Simulation summary

When hexagonal CsGdO2 (#194) ((0001) plane strained biaxially by +4.5%) is calculated with PBEsol+SOC, the magnetization M is 1.74 μ_B/atom.
When tetragonal MnPt9Au2 (#123) ((100) plane strained biaxially by -1.5%) is calculated with PBEsol, the magnetization M is 0.37 μ_B/atom.
When orthorhombic Hf3Co2Ir2Si5 (#25) is calculated with MACE-MPA-0 (machine-learned potential), the average volume per atom is 16.5 Å^3/atom.
When ScTiPbN (P-3m1) is calculated with r²SCAN, the elastic tensor component C33 is 221.2 GPa, the elastic tensor component C44 is 61.04 GPa, the Voigt-Reuss-Hill Poisson ratio ν_VRH is 0.248, the isotropic aggregate V_P is 5.194 km s⁻¹, the v_t (polycrystal) is 3.006 km s⁻¹ and the θ_D from the mean sound velocity is 391.7 K.
We ran LDA on tetragonal MnPt6Ni (#123) and found that its magnetization M is 0.56 μ_B/atom.
We ran r2SCAN+D3(BJ) on monoclinic PtNb2S4Se2 (#12) ((010) plane strained biaxially by -1.2%) and found that its calculated electronic band gap is 0.00 eV.
When full-Heusler NbNi2Sn is calculated with PBEsol, the DOS within ~0.2 eV of E_F is 0.591 states/eV per atom, the Fermi-surface average of v_F is 3.977 10⁵ m/s, the arithmetic mean of the Voigt and Reuss shear moduli is 42.60 GPa, the Hill-averaged Young's modulus is 119.0 GPa, the elastic tensor component C11 is 212.3 GPa and the elastic tensor component C12 is 181.9 GPa.
When orthorhombic CoFeBi2O8 (#65) is calculated with PBEsol, the magnetization M is 0.35 μ_B/atom.
We ran vdW-DF3-opt2 on tetragonal Co2NiAl5 (#107) (uniaxial [100] strain of +2.4%) and found that its average volume per atom is 12.6 Å^3/atom.
Experimentally, KCrS2O8 (P-3) has a saturation moment per atom of 0.25 μB (powder, 1.8 K, magnetisation against field). When trigonal KCrS2O8 (#147) is calculated with WC, the magnetization M is 0.25 μ_B/atom.
When Ta5Pd2 (I4/mmm) (+2.4% uniaxial strain along [100]) is calculated with r²SCAN, the c-axis length is 22.06 angstrom, the ρ_calc is 15.39 g/cm3, the avg. NN distance r_NN is 2.781 angstrom, the d_min(Ta–first shell) is 2.724 angstrom, the longest Ta bond length in the first coordination shell is 3.365 angstrom and the ⟨ε_⊥⟩ is -0.907 %.
When orthorhombic Ru4SiGe (#26) is calculated with HSE06, the DOS within ~0.4 eV of E_F is 0.530 states/eV per atom.